crystal, symmetry, measured, method, remark, theoretical band gap Eg [eV]
Hg2ZnS3, Imm2, -, DD-RSH-CAM with spin-orbit coupling, -, 1.4
TiBi2O5, Cmc2_1, -, DD-r²SCANH with spin-orbit coupling, -, 4.2
magnesium tellurite, Pbca, -, hybrid DFT (HSE06), -, 5.0
Al2Si2O7, C2/c, -, DD-r²SCANH, -, 9.5
Cs2N2Cl, C2/m, -, vdW-DF3-opt2, -, 0.0
SnHf2P, P6_3/mmc, -, r²SCAN+rVV10, -, 0.0
diarsenic triselenide, R-3m, "As2Se3 (amorphous): optical gap = 1.76 eV (300 K, liquid quenched)", hybrid DFT (HSE06), -, 0.8
LiSiS2, P2/c, -, hybrid DFT (HSE06), -, 3.7
ordered CdTe0.875S0.125, F-43m, -, hybrid DFT (HSE06), -, 1.3
Ta2Ba2O7, Cmcm, -, r²SCANh, -, 4.3
h-yttrium indate, -, "band gap = 3.8 eV (powder, diffuse reflectance edge)", r²SCAN+rVV10, -, 2.6
Si2Se, Cmcm, -, B3LYP, -, 1.3
spinel zinc iron oxide, -, optical gap = 1.91 eV, hybrid DFT (HSE06), -, 2.4
TiHf3Pb4O12, Pm, -, r²SCANh, -, 4.0
patronite VS4, C2/c, band gap = 1.0 eV (approximate), hybrid DFT (HSE06), -, 2.5
TlSm2Te, Cmcm, -, hybrid DFT (HSE06), 4f levels left out, 0.0
Gd3CuO6, P-1, -, DFT (PBEsol), -, 0.6
Ni7As, Fm-3m, -, DFT (r2SCAN), -, 0.0
InGd2SbO7, Imma, "InGd2SbO7 (cubic pyrochlore, Fd-3m): band gap = 2.9 eV (powder, UV-visible absorption)", hybrid DFT (HSE06), -, 4.0
MgAg2SiSe3S, Cm, -, hybrid DFT (HSE06), -, 1.9
In3AgAs2Te2, P-4m2, -, r²SCANh, -, 0.5
SnZnGeAsP, P1, -, hybrid DFT (HSE06), -, 0.4
TiBa7N6, Pbcn, -, hybrid DFT (HSE06), -, 2.1
Rb2TeS4, C2/m, -, hybrid DFT (HSE06), -, 2.4
Sn2Cd2Sb3P, C2, -, HSEsol, -, 0.4
Mn4ZrSi2, P4_2/mnm, -, DFT (r2SCAN), -, 0.0
YbAgGe, P-62m, "band gap = 0 eV (ZrNiAl type, a metal, no gap)", DFT (r2SCAN), -, 0.0
delafossite copper aluminum dioxide, R-3m, -, hybrid DFT (HSE06), -, 3.5
defect chalcopyrite zinc aluminum telluride, -, -, hybrid DFT (HSE06), -, 2.5
ScAgSe2, P-3m1, -, hybrid DFT (HSE06), -, 1.5
Sn4SiSe6, Cc, -, hybrid DFT (HSE06), -, 1.6
BaAs8, P-1, -, hybrid DFT (HSE06), -, 0.9